Ge3Si6Sn [Imm2] was studied in GFN1-xTB (tight binding), where its θD from the mean sound velocity equals 368.9 K.

Within LDA+SOC, S3SeSn2 [Ima2] (-3% equibiaxial strain in (001)) is found to have a calculated smallest valence-to-conduction band gap at the same k-point of 0.399 eV.

Within WC, FeMn2Ru [Pmm2] (under 4 GPa) is found to have a DOS within ~0.2 eV of EF of 1.124 states/eV per atom and an average Fermi velocity of 3.302 10⁵ m/s.

O3SbSr [R-3] was studied in r²SCAN (remark: doubtful), where its directionally averaged hole effective mass (harmonic mean) equals 0.926 m_0.

Within r²SCAN, IrRhW2 [Pmm2] is found to have a DOS within ~0.2 eV of EF of 0.654 states/eV per atom, an average Fermi velocity of 5.541 10⁵ m/s, a polarization-averaged intraband plasma energy of 6.576 eV and a direction-averaged ρλ of 7.381 10⁻¹⁶ Ω m².

Ti2NiAu [P4mm] was studied in r²SCAN, where its bulk resistivity at room temperature equals 24.4 μΩ-cm.

Within HSE, Hf6CdAg5 [Cmm2] is found to have a calculated energy gap of 0.00 eV.

La3S6Y [P3m1] was studied in HSE, where its calculated smallest valence-to-conduction band gap at the same k-point equals 3.132 eV.

Within DFT-LDA, AuS2Sb [Pnma] is found to have a directionally averaged hole effective mass (harmonic mean) of 0.765 m_0.

Within HSE, Ba2LaO6Ru [R-3] (-0.75% equibiaxial strain in (0001)) (remark: not the ground state) is found to have an a of 6.016 angstrom, a cell parameter along the c axis of 14.77 angstrom, a volumetric mass density of 6.569 g cm⁻³, an average distance from each atom to its closest neighbor of 2.147 angstrom, a shortest bond length from Ba to its first coordination sphere of 2.756 angstrom and a distance from barium to the furthest atom in its first coordination sphere of 3.040 angstrom.

Within MACE-MPA-0+D3(BJ) (machine-learned potential), Ba2O3Zn [Pnma] is found to have an atomic volume of 17.4 Å³ per atom. When Ba2O3Zn (C2/c) is measured, the volume is 17.36 Å³/atom (diffraction).

Within AM05, AgCoGaZn [F-43m] is found to have a calculated energy gap of 0.00 eV.